Calculated properties

At the DFT-LDA level, HfSiS (space group No. 129) shows a calculated energy gap of 0.0 eV. Measurements on it find a band gap of 0 eV (PbFCl-type tetragonal, metallic, no gap). At the HSE level, Mg$_{2}$GeO$_{4}$(001) (space group No. 70) (t$_{film}$ = 8.1 Å) shows a calculated energy gap of 4.5 eV. Experimentally, Mg2GeO4 (spinel, Fd-3m) has an optical gap of 5.1 eV (film, spectroscopic ellipsometry).